{"compound": "MnCu2SiS4", "space_group": "I-4, No. 82", "method": "r²SCAN", "lowest zone-center optical phonon frequency [cm-1]": 75}
{"compound": "Ti2La2O7", "space_group": "Cmc21, No. 36", "experiment": "Ti2La2O7 (P21): volume = 12.65 Å³/atom (diffraction)", "method": "HSE06", "average volume per atom [Å^3/atom]": 12.6}
{"compound": "WNaO3", "space_group": "Pm-3m, No. 221", "experiment": "volume = 11.50 Å³/atom (diffraction)", "method": "r²SCAN", "average volume per atom [Å^3/atom]": 11.7}
{"compound": "Tl2SnTe5", "space_group": "I4/mcm", "method": "r2SCAN+rVV10", "magnetic moment [μB per atom]": 0.00}
{"compound": "Pd3BaGe", "space_group": "Imma, No. 74", "method": "isotropic Eliashberg theory in r2SCAN", "Tc (isotropic Migdal–Eliashberg) [K]": 0.3}
{"compound": "Cd3Sr4Si5", "space_group": "P63/mmc, No. 194", "method": "r²SCAN", "ρ [g/cc]": 4.45, "signed distance to the hull of all other phases (positive above) [meV atom⁻¹]": 31, "cohesive energy (E_coh) [eV per atom]": 3.22, "total DOS at the Fermi energy [per eV per atom]": 0.39}
{"compound": "ZnCdTeS", "space_group": "R3m, No. 160", "method": "r2SCAN+rVV10", "computed energy band gap [eV]": 1.04}
{"compound": "beta-Zn3P2O8", "space_group": "P21/c, No. 14", "method": "BSE on r2SCAN", "O K-edge linear dichroism [Mb]": 1.58, "BSE core-exciton binding energy of the first O K-edge peak [eV]": -2.5}
{"compound": "SmCoIn5", "space_group": "P4/mmm", "method": "r²SCAN", "remark": "4f moments left out", "magnetic moment [μB per atom]": 0.00}
{"compound": "In2S5", "space_group": "C2/c, No. 15", "method": "HSE06+D3", "computed minimum direct energy gap [eV]": 2.00, "computed band gap including spin-orbit coupling [eV]": 2.00, "ρ [g/cc]": 4.03, "signed distance to the hull of all other phases (positive above) [meV atom⁻¹]": 80}
{"compound": "AlNb2Ta", "space_group": "Cmmm, No. 65", "method": "r²SCAN", "shear modulus of elasticity [GPa]": 60, "Young's modulus E [GPa]": 161}
{"compound": "Zn5K2As4", "space_group": "Cmcm, No. 63", "method": "r2SCAN+rVV10", "maximum directional lattice thermal conductivity at 300 K from the Boltzmann transport equation with r2SCAN [W/m-K]": 1.69}
{"compound": "Ca2K2Ge2O7", "space_group": "P-31m, No. 162", "system": "(10-11) surface", "method": "r²SCAN", "surface energy [J m⁻²]": 0.88}
{"compound": "Ca2MoO4", "space_group": "Pbca", "method": "r2SCAN+U", "remark": "without scattering by spins", "a-axis lattice thermal conductivity κ_lat at 300 K (r2SCAN+U, phonon BTE) [W/m-K]": 6.27, "r2SCAN+U phonon thermal conductivity in the b direction at 300 K from the Boltzmann transport equation [W/m-K]": 5.76, "κL along c at 300 K (r2SCAN+U, phonon BTE) [W/m-K]": 5.11, "lattice thermal conductivity along the most conductive direction at 300 K (BTE, r2SCAN+U) [W/m-K]": 6.27, "orientation-averaged κph at 300 K with all elements monoisotopic (Boltzmann transport, r2SCAN with a Hubbard U correction) [W/m-K]": 5.79}
{"compound": "Cd2TeS", "space_group": "P3m1", "method": "r2SCAN+rVV10", "ρ [g/cc]": 5.39, "signed distance to the hull of all other phases (positive above) [meV atom⁻¹]": 52, "cohesive energy (E_coh) [eV per atom]": 2.66}
{"compound": "alpha-MoSi2", "space_group": "I4/mmm", "system": "(103) surface", "experiment": "MoSi2 (I4/mmm): work function = 4.73 eV", "method": "r2SCAN+rVV10", "workfunction [eV]": 4.65}